Computed values

crystal & space group & case & theory & calculated direct band gap [eV] & observed \\
\hline
TiBi$_{12}$O$_{20}$ & I23 & using the r²SCAN-relaxed structure & r²SCAN0 & 4.94 & - \\
CsCl-type CsI & Pm-3m & - & HSE & 4.80 & band gap = 6.2 eV \\